At the r2SCAN meta-GGA level, HfSb in Fm-3m shows an atomic volume of 24.2 A^3/atom.
According to r²SCAN+rVV10, LiAg₄ in Immm has an atomic volume of 16.5 A^3/atom.
According to HSEsol, Ti₄CrC₂N₃ in I4mm (remark: not the ground state; doubtful) has an atomic volume of 9.3 A^3/atom.
At the EAM (force field) level, TiW₂Al₆ in C222 (under an applied pressure of 9 GPa) shows an atomic volume of 15.9 A^3/atom.
At the rev-vdW-DF2 level, Ag₃NbP₂Cl₂ in Fmm2 shows an atomic volume of 20.7 A^3/atom.
At the MACE-MPA-0 (machine-learned potential) level, DyNb2Al4 in I4/mmm shows an atomic volume of 18.6 A^3/atom.
According to DFT (PBEsol), LuSe in P63/mmc has an atomic volume of 21.6 A^3/atom. Experimentally, LuSe (Fm-3m) has a volume of 21.67 Å³/atom (diffraction).
At the TM level, HgSb₂ in P3̄m1 shows an atomic volume of 27.4 A^3/atom.
According to rVV10, C3H6O in P21/c has an atomic volume of 8.1 A^3/atom. Measurements on it find a volume of 8.91 Å³/atom (100 K, diffraction).
According to DFT (PBEsol), Ru₂O₃ in C2/m has an atomic volume of 10.6 A^3/atom.
According to PET-OMat-S (machine-learned potential), Zr₂MnIr₂CuAl₂ in P4̄m2 (P4̄m2 atomic arrangement with 33% mixed pairs) has an atomic volume of 15.3 A^3/atom.
According to r2SCAN meta-GGA, Cs₄Au₂AsSb in Amm2 has an atomic volume of 39.8 A^3/atom.
At the vdW-DF2 level, Ni₂PdCuIn₈ in P422 shows an atomic volume of 23.1 A^3/atom.
At the r2SCAN meta-GGA level, TiRh₂Al₅ in Cm shows an atomic volume of 14.8 A^3/atom.
At the DFT (PBEsol) level, Zn₂SbTi₃O₈ in R3̄m shows an atomic volume of 11.4 A^3/atom.
At the DFT (PBEsol) level, Lu₃Pb₇ in Cmmm shows an atomic volume of 26.8 A^3/atom.
At the PET-OMAD-S (machine-learned potential) level, MgZrGa₆ in C2/m (C2/m ordering) shows an atomic volume of 16.9 A^3/atom.
At the HSE06+D3 level, LiSbO2 in P21/m shows an atomic volume of 14.3 A^3/atom.
According to MACE-MPA-0 (machine-learned potential), MgSnCSe in Aem2 has an atomic volume of 20.7 A^3/atom.
At the r²SCAN+D3(BJ) level, C₂₂H₁₂N₂O₂S in P1̄ (under an applied pressure of 4 GPa) (remark: doubtful: the cell isn't fully relaxed) shows an atomic volume of 8.3 A^3/atom. In the lab, C22H12N2O2S (P-1) at ambient pressure shows a volume of 10.21 Å³/atom (173 K, diffraction).
According to DFT-LDA, HgZnTe₂ in P3m1 has an atomic volume of 30.8 A^3/atom.
According to HSE06 hybrid DFT, In₂Zr₂Se₃S₃ in Pm (+1% biaxial strain parallel to (001)) has an atomic volume of 25.0 A^3/atom.
At the DFT (PBEsol) level, Ti₂Mn₂Co₂AlGe in P4̄m2 shows an atomic volume of 12.0 A^3/atom.
At the DFT (PBEsol) level, Ta₅Pd₂ in I4/mmm (ε_[100] = +1.2%, uniaxial) shows an atomic volume of 16.8 A^3/atom.
According to SevenNet-0 (machine-learned potential), Mg4Rh2NiAu in R-3m has an atomic volume of 15.5 A^3/atom.
At the HISS level, chalcopyrite ZnSnSb₂ (ε_[110] = +0.8%, uniaxial) shows an atomic volume of 31.2 A^3/atom.
At the DFT (PBEsol) level, Co₃Ru₃Al₅Ge in Cmm2 shows an atomic volume of 12.3 A^3/atom.
According to SevenNet-0 (machine-learned potential), InAlSbAs in P3m1 has an atomic volume of 29.9 A^3/atom.
According to HSE06 hybrid DFT, PtNi3Al4 in Im-3m has an atomic volume of 12.5 A^3/atom.
At the DFT (PBEsol) level, MgZn₆S₇ in R3m shows an atomic volume of 19.7 A^3/atom.
At the GAM level, CaAgSb in P6̄m2 (remark: doubtful: it relaxed to a cell whose proportions differ from the given one's by over 8%) shows an atomic volume of 27.2 A^3/atom. As measured, CaAgSb (Pnma) has a volume of 24.75 Å³/atom (diffraction).
At the DFT-LDA level, AgAu₃Pb in C2/c shows an atomic volume of 18.5 A^3/atom.